Computed values

| Formula | Symmetry | Case | Theory | Remark | Highest phonon wavenumber at q = 0 (without LO–TO splitting) [cm⁻¹] | experiment |
|---|---|---|---|---|---|---|
| monoclinic PdNi3Ge2Si2 | Pm | - | PET-OMat-S (machine-learned potential) | without LO-TO splitting | 352 | - |
| rhombohedral ordered Ga1.5Al0.5O3 | R3 | ε_[0001] = +0.75%, uniaxial | DFT-PBEsol | without LO-TO splitting | 682 | - |
| 2H-Ag | - | +2.4% biaxial strain parallel to (10-10), zero out-of-plane strain | optB88-vdW | without LO-TO splitting | 154 | - |
| cubic CoAl2O4 | Fd-3m | +3.6% (001) biaxial strain | PET-OMat-S (machine-learned potential) | without LO-TO splitting | 713 | unstrained CoAl2O4 (Fd-3m): highest zone-centre phonon 755 cm⁻¹ (single crystal, Raman) |
| rhombohedral KCd4P3 | R-3m | - | DFT (LDA) | without LO-TO splitting | 286 | - |
| rhombohedral ErNbO2 | R-3m | - | MACE-MPA-0 (machine-learned potential) | without LO-TO splitting | 369 | - |
| rhombohedral ordered Ge0.25Si0.75 | R3m | -1.5% (0001) biaxial strain | PET-OMat-S (machine-learned potential) | without LO-TO splitting | 499 | Ge0.25Si0.75 (diamond-type random alloy, Fd-3m): highest zone-centre phonon 502 cm⁻¹ (film, 300 K, Raman scattering) |
| cubic ordered Cd0.25Zn0.75O | P-43m | - | MACE-MPA-0+D3(BJ) (machine-learned potential) | without LO-TO splitting | 502 | - |